In experiments on In2LiRu (Fm-3m), a = 6.439 Å (diffraction). GGA-PBE predicts that In$_{2}$LiRu in Fm$\bar{3}$m, #225 has a unit-cell parameter a of 6.522 angstrom, a density of 8.083 g cm⁻³ and an average nearest-neighbour interatomic distance of 2.824 angstrom. GGA-PBE gives CHf$_{2}$Si in R$\bar{3}$m, #166 (at 2 GPa) a unit-cell parameter a of 3.284 angstrom, a unit-cell parameter c of 19.84 angstrom, a density of 10.68 g cm⁻³, an average nearest-neighbour interatomic distance of 2.405 angstrom, a shortest Hf–neighbor distance in the first coordination shell of 2.278 angstrom and a first-shell Hf bond distance (max.) of 2.278 angstrom. As measured, Ag2PbP2O7 (P-1) has a = 5.502, b = 7.008, c = 10.018 Å (diffraction, on the paper's own axes). GGA-PBEsol predicts that Ag$_{2}$PbP$_{2}$O$_{7}$ (silver lead pyrophosphate) in P$\bar{1}$, #2 has a unit-cell parameter a of 5.285 angstrom, a cell parameter along the b axis of 6.824 angstrom, a unit-cell parameter c of 10.26 angstrom, a density of 6.026 g cm⁻³, an average nearest-neighbour interatomic distance of 1.728 angstrom and a shortest O–neighbor distance in the first coordination shell of 1.513 angstrom. GGA-PBEsol predicts that Co$_{8}$NbTi$_{2}$W in Pmm2, #25 ((010) biaxial strain, ε = -1%) has a unit-cell parameter a of 4.596 angstrom, a cell parameter along the b axis of 4.676 angstrom, a unit-cell parameter c of 6.505 angstrom, a density of 10.02 g cm⁻³, an average nearest-neighbour interatomic distance of 2.419 angstrom and a shortest W–neighbor distance in the first coordination shell of 2.649 angstrom. PBE+D3(BJ) predicts that InNbP2I2 in P2/m has a unit-cell parameter a of 6.093 angstrom, a cell parameter along the b axis of 3.752 angstrom, a unit-cell parameter c of 6.957 angstrom, a density of 5.601 g cm⁻³, an average nearest-neighbour interatomic distance of 2.610 angstrom and an angle between the a and c axes of the conventional cell of 102.6 °. Experimentally, TiO2 (Pbca) has a = 5.138 Å (single crystal, 298 K, single-crystal X-ray diffraction, on the paper's own axes). Experimentally, unstrained TiO2 (brookite, Pbca) has a density of 4130 kg/m³ (calculated from lattice parameters). GGA-PBE gives brookite titanium dioxide ((001) biaxial strain, ε = -3%) a unit-cell parameter a of 5.023 angstrom, a cell parameter along the b axis of 8.986 angstrom, a unit-cell parameter c of 5.673 angstrom, a density of 4.144 g cm⁻³, an average nearest-neighbour interatomic distance of 1.869 angstrom and a shortest Ti–neighbor distance in the first coordination shell of 1.856 angstrom. GGA-PBE predicts that C$_{2}$SiTa in P6$_{3}$mc, #186 (at 9 GPa) has a unit-cell parameter a of 3.166 angstrom, a unit-cell parameter c of 10.98 angstrom, a density of 8.122 g cm⁻³, an average nearest-neighbour interatomic distance of 1.940 angstrom, a shortest C–neighbor distance in the first coordination shell of 1.907 angstrom and a first-shell C bond distance (max.) of 2.144 angstrom. GGA-PBE gives Co$_{3}$RuSi$_{4}$ in R3, #146 ((0001) biaxial strain, ε = -1.5%) a unit-cell parameter a of 6.286 angstrom, a unit-cell parameter c of 7.966 angstrom, a density of 7.130 g cm⁻³, an average nearest-neighbour interatomic distance of 2.317 angstrom, a shortest Ru–neighbor distance in the first coordination shell of 2.369 angstrom and a first-shell Ru bond distance (max.) of 2.793 angstrom. When CsO2 (I4/mmm) at ambient pressure is measured, a = 4.477, c = 7.35 Å (diffraction). When CsO2 (tetragonal, I4/mmm) at ambient pressure is measured, the density is 3.77 g/cm³ (298 K). r²SCAN predicts that tetragonal cesium superoxide (at 4 GPa) has a unit-cell parameter a of 4.178 angstrom, a unit-cell parameter c of 6.997 angstrom, a density of 4.484 g cm⁻³, an average nearest-neighbour interatomic distance of 1.834 angstrom and a ΔV/V of -11.82 %. GGA-PBE gives O$_{6}$Si$_{2}$Ti in C222, #21 ((001) biaxial strain, ε = -2%) a unit-cell parameter a of 5.075 angstrom, a cell parameter along the b axis of 9.302 angstrom, a unit-cell parameter c of 5.999 angstrom, a density of 2.346 g cm⁻³, an average nearest-neighbour interatomic distance of 1.645 angstrom and a shortest Si–neighbor distance in the first coordination shell of 1.619 angstrom. In experiments on unstrained GeO8Zr3 (I-42m), a = 5.005, c = 10.55 Å (neutron diffraction). GGA-PBE gives GeO$_{8}$Zr$_{3}$ in I$\bar{4}$2m, #121 (ε_[110] = +1%, uniaxial) a unit-cell parameter a of 5.057 angstrom, a unit-cell parameter c of 10.55 angstrom, a density of 5.838 g cm⁻³, an average nearest-neighbour interatomic distance of 1.961 angstrom, a shortest O–neighbor distance in the first coordination shell of 1.795 angstrom and a first-shell O bond distance (max.) of 2.199 angstrom. r²SCAN gives GeSiSn in Imm2, #44 (ε_[100] = +1%, uniaxial) a unit-cell parameter a of 4.173 angstrom, a cell parameter along the b axis of 4.163 angstrom, a unit-cell parameter c of 17.74 angstrom, a density of 4.729 g cm⁻³, an average nearest-neighbour interatomic distance of 2.506 angstrom and a shortest Ge–neighbor distance in the first coordination shell of 2.468 angstrom. GGA-PBEsol gives Sn$_{3}$Y in Fm$\bar{3}$m, #225 (at 3 GPa) a unit-cell parameter a of 7.411 angstrom, a density of 7.261 g cm⁻³, an average nearest-neighbour interatomic distance of 3.209 angstrom, a shortest Sn–neighbor distance in the first coordination shell of 3.209 angstrom, a first-shell Sn bond distance (max.) of 3.209 angstrom and a ΔV/V of -4.476 %. GGA-PBEsol gives AsGaIn$_{2}$Sb$_{2}$ in Pmn2$_{1}$, #31 (ε_[100] = +1.2%, uniaxial) a unit-cell parameter a of 4.469 angstrom, a cell parameter along the b axis of 13.26 angstrom, a unit-cell parameter c of 6.184 angstrom, a density of 5.599 g cm⁻³, an average nearest-neighbour interatomic distance of 2.616 angstrom and a shortest As–neighbor distance in the first coordination shell of 2.459 angstrom. GGA-PBEsol predicts that GeSiO4 in P21 (+1.6% uniaxial strain along [001]) has a unit-cell parameter a of 4.999 angstrom, a cell parameter along the b axis of 5.035 angstrom, a unit-cell parameter c of 7.145 angstrom, a density of 3.042 g cm⁻³, a shortest Si–neighbor distance in the first coordination shell of 1.619 angstrom and a first-shell Si bond distance (max.) of 1.631 angstrom. Experiment gives Ge2N2O (Cmc21) a = 9.312, b = 5.755, c = 5.105 Å (diffraction, on the paper's own axes). GGA-PBEsol predicts that Ge2N2O in Cmc21 (+2% uniaxial strain along [010]) has a unit-cell parameter a of 9.333 angstrom, a cell parameter along the b axis of 5.911 angstrom, a unit-cell parameter c of 5.139 angstrom, a density of 4.434 g cm⁻³, an average nearest-neighbour interatomic distance of 1.804 angstrom and a shortest N–neighbor distance in the first coordination shell of 1.838 angstrom. GGA-PBE gives ordered Ba$_{0.5}$Ca$_{0.5}$HfO$_{3}$ in P4/mmm, #123 a unit-cell parameter a of 5.886 angstrom, a unit-cell parameter c of 4.157 angstrom, a density of 7.269 g cm⁻³ and an average nearest-neighbour interatomic distance of 2.250 angstrom. r²SCAN predicts that ordered Mg$_{0.2}$Zn$_{0.8}$O in I$\bar{4}$m2, #119 (ε_[001] = -1.5%, uniaxial) has a unit-cell parameter a of 3.249 angstrom, a unit-cell parameter c of 22.40 angstrom, a density of 5.139 g cm⁻³, an average nearest-neighbour interatomic distance of 1.971 angstrom, a shortest O–neighbor distance in the first coordination shell of 1.958 angstrom and a first-shell O bond distance (max.) of 1.978 angstrom. GGA-PBEsol predicts that ordered In$_{0.8}$Al$_{0.2}$P$_{0.2}$Sb$_{0.8}$ in P4mm, #99 has a unit-cell parameter a of 3.949 angstrom, a unit-cell parameter c of 16.57 angstrom, a density of 6.455 g cm⁻³, an average nearest-neighbour interatomic distance of 2.869 angstrom, a shortest Al–neighbor distance in the first coordination shell of 2.896 angstrom and a first-shell Al bond distance (max.) of 3.521 angstrom. GGA-PBEsol gives ordered SnS$_{0.5}$Se$_{0.5}$ in R$\bar{3}$m, #166 a unit-cell parameter a of 4.136 angstrom, a unit-cell parameter c of 40.46 angstrom, a density of 5.793 g cm⁻³ and an average nearest-neighbour interatomic distance of 2.913 angstrom. r2SCAN+D3(BJ) gives Nb2WMoSe8 in Pmm2 (-2.25% uniaxial strain along [001]) a unit-cell parameter a of 3.403 angstrom, a cell parameter along the b axis of 12.89 angstrom, a unit-cell parameter c of 5.724 angstrom, a density of 7.254 g cm⁻³, an average nearest-neighbour interatomic distance of 2.536 angstrom and a shortest W–neighbor distance in the first coordination shell of 2.511 angstrom. LDA gives Cd$_{6}$S$_{3}$Se$_{2}$Te in Cm, #8 (ε_[100] = -0.5%, uniaxial) a unit-cell parameter a of 15.53 angstrom, a cell parameter along the b axis of 4.224 angstrom, a unit-cell parameter c of 10.06 angstrom, a density of 5.517 g cm⁻³, an average nearest-neighbour interatomic distance of 2.540 angstrom and a shortest Cd–neighbor distance in the first coordination shell of 2.488 angstrom. GGA-PBEsol predicts that ordered Sn$_{0.2}$Ge$_{0.2}$Si$_{0.6}$ in R3m, #160 ((0001) biaxial strain, ε = -1%) has a unit-cell parameter a of 3.988 angstrom, a unit-cell parameter c of 49.72 angstrom, a density of 4.010 g cm⁻³, an average nearest-neighbour interatomic distance of 2.405 angstrom, a shortest Sn–neighbor distance in the first coordination shell of 2.514 angstrom and a first-shell Sn bond distance (max.) of 2.635 angstrom. GGA-PBEsol gives ordered Ta$_{0.5}$Nb$_{0.5}$Si$_{0.75}$Ge$_{0.25}$ in Pm, #6 ((001) biaxial strain, ε = -0.75%) a unit-cell parameter a of 4.882 angstrom, a cell parameter along the b axis of 3.204 angstrom, a unit-cell parameter c of 8.071 angstrom, a density of 9.268 g cm⁻³, an average nearest-neighbour interatomic distance of 2.652 angstrom and a shortest Ta–neighbor distance in the first coordination shell of 2.641 angstrom. r²SCAN predicts that ordered Ge$_{0.2}$Sn$_{0.8}$S$_{0.4}$Te$_{0.6}$ in I4mm, #107 (at 1.5 GPa) has a unit-cell parameter a of 4.287 angstrom, a unit-cell parameter c of 30.43 angstrom, a density of 5.906 g cm⁻³, an average nearest-neighbour interatomic distance of 2.805 angstrom, a shortest Te–neighbor distance in the first coordination shell of 2.954 angstrom and a first-shell Te bond distance (max.) of 3.568 angstrom. GGA-PBE gives Rb$_{3}$Se$_{4}$V in I$\bar{4}$2m, #121 a unit-cell parameter a of 7.300 angstrom, a unit-cell parameter c of 13.51 angstrom, a density of 2.876 g cm⁻³ and an average nearest-neighbour interatomic distance of 2.722 angstrom. GGA-PBE gives CdZnSeTe in Pm (-1% biaxial strain in the (001) plane) a unit-cell parameter a of 7.060 angstrom, a cell parameter along the b axis of 4.315 angstrom, a unit-cell parameter c of 7.675 angstrom, a density of 5.460 g cm⁻³, an average nearest-neighbour interatomic distance of 2.588 angstrom and a shortest Se–neighbor distance in the first coordination shell of 2.481 angstrom. Experiment gives Na3As (hexagonal, P63/mmc) a density of 2.328 g/cm³. GGA-PBEsol predicts that Na$_{3}$As (sodium arsenide) in Fm$\bar{3}$m, #225 has a unit-cell parameter a of 7.091 angstrom, a density of 2.680 g cm⁻³ and an average nearest-neighbour interatomic distance of 3.071 angstrom. GGA-PBE predicts that PtSiTaZr in Pmmm, #47 (at 12 GPa) has a unit-cell parameter a of 3.996 angstrom, a cell parameter along the b axis of 4.014 angstrom, a unit-cell parameter c of 8.012 angstrom, a density of 12.80 g cm⁻³, an average nearest-neighbour interatomic distance of 2.829 angstrom and a mean distance d$_{avg}$ of the 12 nearest atoms from the Pt site of 2.832 angstrom. Experiment gives unstrained AlN (P63mc) a = 3.112, c = 4.98 Å. Experiment gives unstrained AlN (hexagonal, P63mc) a density of 3.255 g/cm³ (298 K). GGA-PBE predicts that wurtzite AlN in P63mc (-2% uniaxial strain along [0001]) has a unit-cell parameter a of 3.142 angstrom, a unit-cell parameter c of 4.916 angstrom, a density of 3.239 g cm⁻³, an average nearest-neighbour interatomic distance of 1.898 angstrom, a shortest Al–neighbor distance in the first coordination shell of 1.898 angstrom and a first-shell Al bond distance (max.) of 1.899 angstrom. r²SCAN predicts that N$_{3}$Ti$_{2}$Zr in Immm, #71 ((001) biaxial strain, ε = -3%) has a unit-cell parameter a of 2.995 angstrom, a cell parameter along the b axis of 4.251 angstrom, a unit-cell parameter c of 9.468 angstrom, a density of 6.309 g cm⁻³, an average nearest-neighbour interatomic distance of 2.098 angstrom and a shortest N–neighbor distance in the first coordination shell of 2.085 angstrom. GGA-PBEsol gives N$_{2}$NbV in Pmm2, #25 a unit-cell parameter a of 2.750 angstrom, a cell parameter along the b axis of 2.838 angstrom, a unit-cell parameter c of 4.893 angstrom, a density of 7.472 g cm⁻³ and an average nearest-neighbour interatomic distance of 2.114 angstrom.